First-principles data

Formula & Space group & System & measured & Method & Remark & Result \\
\hline
tetragonal ZnV2O4 & I41/amd, no. 141 & uniaxial strain ε = -1.2% along [110] & - & PBE & - & mean transverse strain 0.444 % \\
hexagonal ordered In0.5Ga0.5Te & P63mc, no. 186 & - & - & PBE+D3(BJ) & - & density 5.569 g/cm³; mean distance to the nearest neighbour 2.694 Å; lattice constant a 4.182 Å; lattice constant c 17.31 Å; mean distance from the Te site to its 3 nearest neighbours 2.772 Å \\
monoclinic K4Ni8Ga & C2/m, no. 12 & - & - & PBE & - & net moment 0.26 μB/atom \\
ScInAl2O6 & R32 & R32 order with 100% unlike pairs & - & MACE-MPA-0 (machine-learned potential) & - & bulk modulus 190 GPa \\
orthorhombic Y3Sc4GaN8 & Pmmm, no. 47 & uniaxial strain ε = +1% along [100] & - & r2SCAN & - & volume 12.5 Å³/atom \\
tetragonal NbNiAl2 & I-4m2, no. 119 & uniaxial strain ε = +2% along [100] & - & MACE-MPA-0 (machine-learned potential) & - & volume 14.9 Å³/atom \\
ZrHfO4 & P21/c & -0.75% uniaxial strain along [001] & - & PBEsol & - & volume 12.6 Å³/atom \\
hexagonal ScTlS2 & P63/mmc, no. 194 & +1% equibiaxial strain in (10-10) & - & LDA & - & energy relative to the unstrained cell 1.712 meV/atom; mean in-plane stress, positive in tension 1.259 GPa \\
orthorhombic TiNiGe & Pnma, no. 62 & - & a = 6.244, b = 3.747, c = 7.147 Å (powder, experimental cell quoted from ICSD 53862, on the paper's own axes), density = 7.11 g/cm³ (NiTiSi type, 293 K, X-ray density, X-ray diffraction) & PBEsol & - & lattice constant a 6.180 Å; lattice constant b 3.707 Å; lattice constant c 7.076 Å; density 7.343 g/cm³; mean distance to the nearest neighbour 2.424 Å \\
rhombohedral Sb2Se2Te & R-3m, no. 166 & +2% equibiaxial strain in (0001) & - & PET-MAD-S 1.6+D3(BJ) (machine-learned potential) & without LO-TO splitting & top optical phonon 198 cm-1 \\
tetragonal CdSnSe2 & P4mm, no. 99 & - & - & PW91 & - & density of states within about 0.2 eV of the Fermi level 0.187 states/eV per atom; mean Fermi velocity 4.660 10⁵ m/s \\
LiAgH2 & Pmn21 & - & - & PBE & - & volume 10.7 Å³/atom \\
monoclinic Mg2CdZn3O6 & Cm, no. 8 & uniaxial strain ε = -0.75% along [001] & - & LDA & - & calculated band gap 1.12 eV \\
tetragonal CoPtNi2 & P4mm, no. 99 & - & - & MACE-MPA-0 (machine-learned potential) & - & elastic constant C44 128.7 GPa; Poisson's ratio (Hill average) 0.304; longitudinal speed of sound in a polycrystal 5.306 km/s; transverse speed of sound in a polycrystal 2.818 km/s; elastic Debye temperature 405.7 K \\
monoclinic Nb2TiWO8 & Cm, no. 8 & uniaxial strain ε = -1.5% along [001] & - & r2SCAN & - & longest distance from Ti to its first shell of neighbours 2.272 Å; mean transverse strain 0.497 % \\
cubic GaAs & - & - & band gap = 1.42 eV (sphalerite, 298 K) & LAK & - & calculated smallest direct gap 1.022 eV \\
SnCdS2 & R-3m & on the lattice of PbCdS2 & - & PBEsol & - & mean distance to the nearest neighbour 2.794 Å; mean distance from the Sn site to its 6 nearest neighbours 2.895 Å \\
trigonal ordered Ga0.5Al0.5P & P3m1, no. 156 & - & - & LDA & - & hole mass (harmonic mean over directions) 0.310 m_e \\
tetragonal Ba2ZrPbO6 & P4/mmm, no. 123 & P4/mmm site ordering, fraction of unlike pairs = 67% & - & HSE06@PBE & - & calculated band gap 2.49 eV \\
B4 ZnO & - & -1.5% equibiaxial strain in (0001) & - & rigid-ion Morse (force field) & - & energy relative to the unstrained cell 3.273 meV/atom; mean in-plane stress, positive in tension -3.079 GPa \\
rhombohedral Ga6AlP2As5 & R3m, no. 160 & - & - & SCAN & doubtful: the cell isn't fully relaxed & mean electron mass 0.08 m_e \\
rhombohedral HfCoGe2Si2 & R3m, no. 160 & - & - & PW91 & - & density of states within about 0.2 eV of the Fermi level 0.297 states/eV per atom \\
B5NP4 & Cm & - & - & GFN1-xTB (tight binding) & without LO-TO splitting & top optical phonon 855 cm-1 \\
rhombohedral Ge2BiSbTe5 & R3m, no. 160 & - & - & PBE0 & doubtful: the step to a band edge, which was taken from another method's bands, may not hold here & calculated smallest direct gap 0.665 eV \\